According to r2SCAN, Na5LiC6 (space group Imm2) has an atomic volume of 17 Å3/atom.
At the vdW-DF2 level, VSn2PtS8 (space group P2) shows a spin polarisation in the vicinity of the Fermi level of 65.00 % and a highest spin magnetic moment among all atomic sites of 1.242 μ_B.
According to r2SCAN+D3(BJ), a wurtzite AlN(10-10) slab (space group P63mc) (thickness t = 8.1 Å) (remark: doubtful: it includes the strain energy of another functional's geometry) has an E_surf of 2.7 J/m^2.
At the LDA level, an IrPt(10-10) slab (space group R-3m) (thickness t = 5.5 Å) shows an electronic density of states near the Fermi level (within about 0.2 eV) of 1.557 states/eV per atom.
At the PBEsol level, the (110) surface of Pd (space group Fm-3m) (9.6 Å film) shows a work function of 5.0 eV. In experiments on the (110) surface of Pd (Fm-3m), the work function is 5.2 eV ((110) face).
At the PBE+D3 level, the neutral oxygen vacancy in alpha-PbO2-type GeO2 (space group Pbcn) (24-atom host supercell, Ge-rich regime) (remark: doubtful: it includes the strain energy of another functional's geometry) shows a ΔEf of 1.7 eV.
According to LDA, a Li3As(1 1 1) slab (space group Pm-3m) (thickness t = 11.4 Å) has an electronic density of states near the Fermi level (within about 0.2 eV) of 0.415 states/eV per atom.
According to PBE, the (110) surface of MnFe (space group P4/mmm) (5.1 Å film) (remark: doubtful) has an electronic density of states near the Fermi level (within about 0.2 eV) of 2.411 states/eV per atom.
According to PBE+D3(BJ), an antimony-for-sulfur substitution (site 1 of 3) in WMoS3Te (space group P-6m2) (1 out of 18) has an energy of substitution of 2.4 eV.
According to PBEsol, a Ti2Pd3(0 0 1) slab (space group Cmcm) (thickness t = 6.8 Å) has an E_surf of 1.8 J/m^2.
At the r2SCAN level, ordered W0.25Mo0.75Si2 (space group C2/m) shows an electronic density of states near the Fermi level (within about 0.4 eV) of 0.096 states/eV per atom.
According to MS2, a zinc-blende GaN(1 1 0) slab (space group F-43m) (thickness t = 11.1 Å) has an electron affinity χ of 4.1 eV. In the lab, GaN (P63mc) shows an electron affinity of 4.1 eV (n-type).
At the WC level, Na2WO4 (space group Fd-3m) shows a formation energy from the elements of -2.1 eV/atom. Experiment gives Na2WO4 (Fd-3m) a formation enthalpy of -1547 kJ/mol.
According to PBEsol, diamond-cubic Ge has a Voigt-Reuss-Hill Poisson ratio ν_VRH of 0.217, a longitudinal wave velocity of the polycrystalline aggregate of 5.017 km/s, a vt (polycrystal) of 3.015 km/s and a θD from the mean sound velocity of 349.1 K. As measured, it has a Poisson's ratio of 0.28, a longitudinal speed of sound of 5400 m/s, a transverse speed of sound of 3.1 km/s (293 K) and a Debye temperature of 378 K (diamond).
At the PBEsol level, Li2AlInTe4 (space group I-4) shows an atomic volume of 31 Å3/atom.
According to LAK, the neutral nitrogen vacancy (site 2 of 2) in Ti4CN3 (space group P4/mmm) (32-atom cell, chemical potentials of the pure elements) (remark: doubtful: it includes the strain energy of another functional's geometry) has a ΔEf of 2.9 eV.
According to PBEsol, the neutral nickel vacancy in L10 NiFe (space group P4/mmm) (32-atom host supercell, Fe-rich regime) has a ΔEf of 2.3 eV.
According to PBE0@PBE, a 2D slab of Hf2SnS3Se3 (space group Cm) (thickness of 2 layers) has a calculated min. direct gap of 2.343 eV.
According to r2SCAN, a neutral Cd vacancy in Lu2CdS4 (space group Fd-3m) (28-atom cell) has an average outward displacement of the defect's nearest neighbors of 0.038 Å and a maximum host-atom displacement of 0.040 Å.
According to PBEsol, a rock-salt MgO(0 0 1) slab (thickness t = 4.2 Å) has an average distance from each atom to its closest neighbor of 2.106 Å, a slab thickness between the outermost nuclei of 2.167 Å and a minimum distance between any two atoms of 2.106 Å.
According to r2SCAN, TaNb2N3 (space group P-62m) has an atomic volume of 11 Å3/atom.
According to PBEsol, a wurtzite Si0.5Ge0.5(10-10) slab (film thickness: 3.4 Å, termination: H) has a valence band maximum below the vacuum level of 4.8 eV.
At the PBE level, CdSnGe2O7 (space group C2) shows a mean bond length at the Ge site for 4-fold coordination of 1.774 Å.
According to PBEsol, a WRuO4(0 0 1) slab (space group P-421m) (thickness t = 17.0 Å) has an E_surf of 1.9 J/m^2.
According to PBE, ordered Al0.75Ga0.25F3 (space group Im-3m) (remark: doubtful: it includes the strain energy of another functional's geometry) has an alloy formation enthalpy from the Pm-3m parent compounds AlF3 and GaF3 of 7.385 meV per atom.
According to PBE+D3, a neutral aluminum antisite on the phosphorus site (site 5 of 6) in GaAl5P6 (space group P3m1) (36-atom cell, chemical potentials of the pure elements) (remark: doubtful: it includes the strain energy of another functional's geometry) has a ΔEf of 3.5 eV.
According to PET-OMAD-S (machine-learned potential), NaAlAsI (space group Fmmm) (remark: without LO-TO splitting) has a top zone-centre optical mode of 377 cm^-1.
According to PBE, Ca4SnPbO8 (space group P2/m) has a Hill shear modulus of 56.63 GPa, a Young's modulus E in the Hill approximation of 145.0 GPa, a highest Γ-point phonon frequency of the simulation cell of 564.5 cm^-1, an alloy formation enthalpy from the Pbam parent compounds Ca2PbO4 and Ca2SnO4 of 3.427 meV per atom, a Voigt-Reuss-Hill Poisson ratio ν_VRH of 0.280 and a longitudinal wave velocity of the polycrystalline aggregate of 5.934 km/s.
According to PBEsol, a bismuth-for-lead substitution in tetragonal PbTiO3 (12.5% Bi doping) has a calculated largest energy gap near the Fermi level of 1.858 eV and a calculated electronic gap between occupied and empty levels of 0.000 eV.
At the PBE level, a GeSi5(11-20) slab (space group P3m1) (film thickness: 7.8 Å, termination: H) shows a valence band maximum below the vacuum level of 4.7 eV.
At the PBE level, a phenacite-type Ge3N4(0001) slab (thickness t = 7.7 Å) shows a calculated bandgap energy of 0.9 eV.
At the PBEsol level, a gallium-for-mercury substitution (site 1 of 4) in ordered Hg0.8Zn0.2Se (space group R3m) (25% Ga doping) shows a calculated electronic gap between occupied and empty levels of 0.000 eV.